## trigonal GeBi₂Sb₂Te₇ (P3̄m1)
HSE06@PBE results
remark: doubtful: the step to a band edge, which was taken from another method's bands, may not hold here
calculated minimum vertical band gap: 0.444 eV

## Mg2SSe (P63mc)
HSE06 hybrid DFT results
calculated minimum vertical band gap: 3.800 eV

## Pb2SSe, sheet, +2% uniaxial strain along a shortest lattice vector
DFT (PBEsol) results
calculated VBM–CBM gap: 1.06 eV

## monoclinic Ti₂PdPtSi₄ (Pm)
WC results
remark: doubtful: it includes the strain energy of another functional's geometry
formation energy per atom: -0.54 eV atom⁻¹

## monoclinic Li₂CoGeO₄ (P2/m)
SevenNet-0 (machine-learned potential) results
K_0: 110 GPa

## cubic RbBr (Fm3̄m), using the RbI cell parameters
HSE06+D4 results
calculated minimum vertical band gap: 4.873 eV
observed: unstrained RbBr (rocksalt, Fm-3m): band gap 7.4 eV

## hexagonal YGa₅ (P6/mmm)
MACE-MPA-0 (machine-learned potential) results
lowest optical phonon frequency at Γ (imaginary shown as negative): -59.11 cm⁻¹

## tetragonal CoNiAl₂ (P4/mmm), under biaxial strain of -1.2% in the (100) plane
EAM (force field) results
E(ε) − E(0): 2.228 meV/atom
avg. in-plane stress (+ = tension): -2.575 GPa

## B2 CoFe (Pm3̄m)
DFT (PBEsol) results
cell length a: 2.811 Å
ρ_calc: 8.581 g cm⁻³
mean nearest-neighbor separation: 2.434 Å
observed: a = 2.86 Å (wairauite), density 8.23 g/cm³ (wairauite, calculated from X-ray cell)

## monoclinic Sn₄Ge₃Si₅ (Cm)
DFT (PBEsol) results
minimum first-shell coordination distance d_min of Ge: 2.412 Å
d_max from Ge to its first coordination shell: 2.667 Å

## LaOBiS₂, sheet, in-plane strain: +1.6%, biaxial
DFT (PBE) results
mean nearest-neighbor separation: 2.539 Å
thickness d from the bottommost to the topmost atom: 10.95 Å
minimum first-shell coordination distance d_min of S: 2.493 Å
d_max from S to its first coordination shell: 2.918 Å

## alpha-NaS
DFT (PBEsol) results
volume per atom: 22.0 Å³ per atom
observed: NaS (R-3m): volume 26.23 Å³/atom (diffraction)